fluorite-type SrCl2 in Fm-3m, #225, -1.5% biaxial strain in the (001) plane | LDA | calculated lowest direct band-gap energy E_dir: 5.020 eV [observed: unstrained SrCl2 (Fm-3m): band gap 7.5 eV (Cl K and L2)]
cesium sodium aluminum fluoride (Cs2NaAlF6) in Fm-3m, #225 | evGW@r²SCAN | calculated lowest direct band-gap energy E_dir: 12.20 eV
Cs2LiIrBr6 in P-3m1 | rev-vdW-DF2 | calculated lowest direct band-gap energy E_dir: 1.567 eV
NaHgSbTe4 in I-4, #82 | HSE06 | calculated lowest direct band-gap energy E_dir: 1.601 eV | G_VRH: 3.59 GPa | Hill Young's modulus E_H: 9.74 GPa | C11: 17.68 GPa | C12: 6.92 GPa | C13: 9.78 GPa